With rev-vdW-DF2, we obtain for CdSbO2F [P21/m] (-1% uniaxial strain along [010]) a computed band gap of 2.15 eV. Calculations on Au3 Mn1 Na1 Te4 [P-43m] (on the lattice of NaAu3TiTe4) with LDA yield a computed band gap of 0.00 eV. Calculations on TiPt3Cu2 [Cmmm] with HISS+SOC yield a computed band gap of 0.00 eV. In the lab, unstrained PbO (tetragonal, P4/nmm) shows a band gap of 1.9 eV (indirect). With LDA, we obtain for α-lead monoxide [P4/nmm] (+1% uniaxial strain along [110]) a computed band gap of 1.22 eV. In the lab, PtS2 (P-3m1) shows a band gap of 0.95 eV (layer-type structure). With vdW-DF-cx, we obtain for 1T-PtS2 [P-3m1] a computed band gap of 0.00 eV. In experiments on S (orthorhombic, Fddd), the band gap is 2.6 eV. Calculations on sulphur (S) [C2/c] with r2SCAN+D3(BJ) yield a computed band gap of 1.76 eV. Experimentally, ZnV2O6 (C2) has an optical gap of 2.09 eV (from a Tauc plot for an indirect gap, at an unstated temperature, by diffuse reflectance, on a powder). With DD-r2SCANH, we obtain for ZnV2O6 [C2] (remark: doubtful: the cell's symmetry or starting geometry may have kept it from a lower structure) a computed band gap of 4.76 eV. With r2SCAN, we obtain for Co3 Ir1 Ta1 Ti1 [R3m] a computed band gap of 0.00 eV.